Simulation summary

Cd2SSe (space group P-4m2) | PET-MAD-S 1.6 (machine-learned potential) | mean atomic volume: 27 Å³ per atom
SnSSe (space group P3m1) | r²SCAN+D3(BJ) | calculated band-gap energy: 0.7 eV; vs observed: SnSSe (alloy, P-3m1): band gap 1.59 eV (nanostructure, diffuse reflectance)
N3Nb2Ti (space group Immm, No. 71) | r2SCAN | ΔE_f: -1.4 eV/atom
Mo2Si6Ta (space group C222, No. 21) | r²SCAN+rVV10 | electronic density of states near the Fermi level (within about 0.2 eV): 0.277 states/eV per atom
LuO6Pb2Sb (space group P4/mmm, No. 123) | PBEsol | mean atomic volume: 14 Å³ per atom
WC-type CTa | r2SCAN (remark: without LO-TO splitting) | highest optical phonon frequency at Γ: 500 cm^-1
HfSe2, 2D sheet | PBE | avg. NN distance r_NN: 2.688 Å | separation of the outermost nuclei along the surface normal: 3.152 Å | unit-cell edge length a: 3.772 Å | mean Se-site bond distance (CN = 3): 2.688 Å
RhCo (space group P-6m2), +1% biaxial strain in the (11-20) plane | PBE | mean atomic volume: 13 Å³ per atom
CoCuAl (space group F-43m) | PBEsol | electronic density of states near the Fermi level (within about 0.2 eV): 0.846 states/eV per atom | mean magnitude of the group velocity on the Fermi surface: 3.026 10⁵ m/s | arithmetic mean of the Voigt and Reuss shear moduli: 11.57 GPa | polycrystalline Young's modulus (Hill): 33.80 GPa | elastic stiffness c11: 154.1 GPa | elastic stiffness c12: 135.9 GPa
Y2Bi2Se3Te3 (space group Cm), -1.5% biaxial strain in the (100) plane | PBE+D3(BJ) | mean atomic volume: 30 Å³ per atom
Cr4LuMn3O12 (space group Im-3, No. 204) | PBE+U | mean atomic volume: 10 Å³ per atom
orthorhombic PtSi | r2SCAN | electronic density of states near the Fermi level (within about 0.2 eV): 0.226 states/eV per atom | arithmetic mean of the Voigt and Reuss shear moduli: 75.96 GPa | polycrystalline Young's modulus (Hill): 201.1 GPa | Poisson's ratio ν_H in the Hill approximation: 0.324 | v_L (polycrystal): 4.872 km/s | transverse wave speed c_T in a polycrystalline solid: 2.488 km/s
GeSi2N4 (space group Pm), +1.5% uniaxial strain along [100] | PBE (remark: doubtful) | hole effective mass m_h* harmonically averaged over directions: 1.267 m_e
CuH12N2O6Si (space group P-1, No. 2) | PBEsol+D3 (remark: doubtful: it includes the strain energy of another functional's geometry) | ΔE_f: -1.1 eV/atom
4H-SZn, -0.75% equibiaxial strain in (0001) | Stillinger-Weber (force field) (remark: without LO-TO splitting) | highest optical phonon frequency at Γ: 478 cm^-1; vs observed: unstrained SZn (F-43m): highest zone-centre phonon 276.9 cm⁻¹ (inelastic neutron scattering at room temperature)
Al7InN8 (space group Pm, No. 6), with the lattice vectors of GaAl7N8 | PBE | lowest optical phonon frequency at Γ (imaginary shown as negative): 101.6 cm^-1 | ⟨ε_∞⟩: 4.800 | long-wavelength refractive index n_∞ averaged over polarisation directions: 2.191
Ge2PdPt (space group Pmn21, No. 31), +2% axial strain in the [100] direction | PBE | unit-cell edge length a: 3.768 Å | lattice constant b: 5.772 Å | unit-cell edge length c: 6.190 Å | crystal density: 11.02 g/cc | avg. NN distance r_NN: 2.511 Å | shortest Pd–neighbor distance in the first coordination shell: 2.504 Å
beta-Li2TiO3 (space group C2/c) | WC | calculated min. direct gap: 3.231 eV
O3PbSi (space group Pm-3m, No. 221) | WC | hole effective mass m_h* harmonically averaged over directions: 0.485 m_e
AsAuNSc (space group R3m, No. 160), at p = 3 GPa | LDA | total density of states (TDOS) at E_F: 0.551 states/eV per atom | mean magnitude of the group velocity on the Fermi surface: 5.217 10⁵ m/s
CaO6SrV2 (space group P4/mmm, No. 123) | SevenNet-0 (machine-learned potential) | arithmetic mean of the Voigt and Reuss shear moduli: 51.60 GPa | polycrystalline Young's modulus (Hill): 138.5 GPa | elastic stiffness c11: 178.8 GPa | elastic stiffness c12: 113.3 GPa | elastic stiffness c13: 128.3 GPa | elastic stiffness c33: 245.7 GPa
BiKO6Ru2 (space group Imm2, No. 44), -3% axial strain in the [001] direction | PBEsol | electronic density of states near the Fermi level (within about 0.2 eV): 0.584 states/eV per atom | spin polarization near E_F: -11.29 % | largest atomic spin magnetic moment: 1.051 Bohr magnetons | ΔE vs. the undeformed cell: 5.187 meV/atom | σ (uniaxial, tension positive): -4.298 GPa
Cu2O4SnZn (space group P4mm, No. 99) | vdW-DF-C09 | mean atomic volume: 13 Å³ per atom
SSe3W2 (space group P-3m1, No. 164), at p = 0.5 GPa | PBE+D3(BJ) | unit-cell edge length a: 3.240 Å | unit-cell edge length c: 25.07 Å | crystal density: 9.278 g/cc | avg. NN distance r_NN: 2.491 Å | shortest S–neighbor distance in the first coordination shell: 2.418 Å | largest S–ligand distance in the first coordination shell: 2.418 Å
PtInSn (space group P4/mmm) | PBEsol | crystal density: 10.80 g/cc | avg. NN distance r_NN: 2.756 Å | unit-cell edge length a: 4.538 Å | unit-cell edge length c: 12.80 Å
GePt2 (space group P63/mmc, No. 194), at p = 15 GPa | LDA+SOC | electronic density of states near the Fermi level (within about 0.2 eV): 0.625 states/eV per atom
P2Se3, 2D sheet, -1% in-plane uniaxial strain perpendicular to the shortest lattice vector | HSEsol | ionisation energy: 6.0 eV
Ba3HfO9Zr2 (space group Cmmm, No. 65) | PBEsol | crystal density: 6.956 g/cc | avg. NN distance r_NN: 2.257 Å | unit-cell edge length a: 5.910 Å | lattice constant b: 17.73 Å | unit-cell edge length c: 4.178 Å | mean Zr-site bond distance (CN = 6): 2.094 Å
Cu2Ni6PdSn3 (space group P-3m1, No. 164), -4.5% equibiaxial strain in (0001) | PBE | electronic density of states near the Fermi level (within about 0.4 eV): 0.529 states/eV per atom
CdMgO4Zn2 (space group Pm, No. 6), +1% equibiaxial strain in (100) | HSE06@PBE | calculated band-gap energy: 2.3 eV
CSi3 (space group P-4m2, No. 115) | GFN1-xTB (tight binding) | mean atomic volume: 16 Å³ per atom
CoO6RuV2 (space group R3, No. 146) | r2SCAN (remark: doubtful) | ΔE_f: -2.0 eV/atom